{"compound": "CsRb₂Cr₂F₉", "space_group": "P6₃/mmc, #194", "method": "r²SCAN", "magnetic moment [μB per atom]": 0.0}
{"compound": "NbWSe4", "space_group": "P-6m2", "method": "PBE+D3(BJ)", "volume per atom [Å³/atom]": 20}
{"compound": "zinc-blende GaSb", "space_group": "F4̄3m, #216", "method": "GGA-PBE", "crystallographic density Dx [g cm⁻³]": 5.298, "mean NN distance [Å]": 2.691, "lattice constant a [Å]": 6.215, "average distance from the Ga site to its 4 nearest neighbors [Å]": 2.691, "experiment": "density = 5.6137 g/cm³ (single crystal, 298 K), a = 6.096 Å (zincblende, 298 K)"}
{"compound": "ScGaAl2N4", "space_group": "Pm", "method": "PW91", "volume per atom [Å³/atom]": 12}
{"compound": "AlCo3", "space_group": "P-6m2", "method": "WC", "magnetic moment [μB per atom]": 1.0}
{"compound": "GaAlAs₂", "space_group": "P3m1, #156", "method": "SevenNet-l3i5 (machine-learned potential)", "volume per atom [Å³/atom]": 24}
{"compound": "SbNbSe4", "space_group": "Cmmm", "method": "SevenNet-0 (machine-learned potential)", "remark": "without LO-TO splitting", "maximum zone-center phonon frequency (no LO-TO splitting) [cm⁻¹]": 219}
{"compound": "β-Zr", "space_group": "Im3̄m, #229", "method": "CHGNet 0.3.0 (machine-learned potential)", "remark": "doubtful: the cell is unstable against strain in DFT", "modulus of rigidity (Hill average) [GPa]": 11.73, "isotropic Young's modulus in the Voigt–Reuss–Hill (VRH) scheme [GPa]": 33.79, "isotropic Poisson ratio (VRH)": 0.440, "isotropic aggregate VP [km s⁻¹]": 4.076, "vt (polycrystal) [km s⁻¹]": 1.334, "Debye temperature from elastic constants [K]": 159.0, "experiment": "Debye temperature = 212 K (bcc, approximate value); Zr (P63/mmc): shear modulus = 34.3 GPa, Young's modulus = 99.284 GPa (in tension), transverse speed of sound = 2.361 km/s (polycrystal, ultrasonic interferometry); Zr (hexagonal, P63/mmc): longitudinal speed of sound = 4650 m/s (298 K); Zr (α, P63/mmc): Poisson's ratio = 0.35"}
{"compound": "CeC3O6H3", "space_group": "R3m", "method": "GGA-PBEsol", "volume per atom [Å³/atom]": 10, "experiment": "volume = 10.49 Å³/atom (296 K, diffraction)"}
{"compound": "Mo₄Se₅Te₃", "space_group": "Pm, #6", "method": "HSE06@PBE", "calculated Eg [eV]": 1.1}
{"compound": "InB₃N₄", "space_group": "Imm2, #44", "method": "PBE+D3(BJ)", "crystallographic density Dx [g cm⁻³]": 3.654, "mean NN distance [Å]": 1.547, "lattice constant a [Å]": 2.580, "unit-cell edge length b [Å]": 32.80, "c [Å]": 4.367, "average distance from the In site to its 3 nearest neighbors [Å]": 2.229}
{"compound": "ZrCl4", "space_group": "P2/c", "system": "+0.75% biaxial strain in the (010) plane", "method": "PBE+D3(BJ)", "volume per atom [Å³/atom]": 28, "experiment": "unstrained ZrCl4 (P2/c): volume = 27.82 Å³/atom (diffraction)"}
{"compound": "Hf₃Zr₂Se₆Te₄", "space_group": "P3m1, #156", "method": "SCAN", "density of states within about 0.4 eV of the Fermi energy [states/eV per atom]": 0.201}
{"compound": "brookite TiO₂", "system": "under biaxial strain of +1.6% in the (010) plane", "method": "r²SCAN", "calculated smallest direct gap [eV]": 2.723, "experiment": "unstrained TiO2 (brookite, Pbca): band gap = 3.2 eV (approximate)"}
{"compound": "T2-MgAl₂C₂", "space_group": "P3̄m1, #164", "method": "GGA-PBE", "ΔEf [eV atom⁻¹]": -0.1}
{"compound": "H3OF", "system": "sheet", "method": "HSE", "calculated smallest direct gap [eV]": 9.001}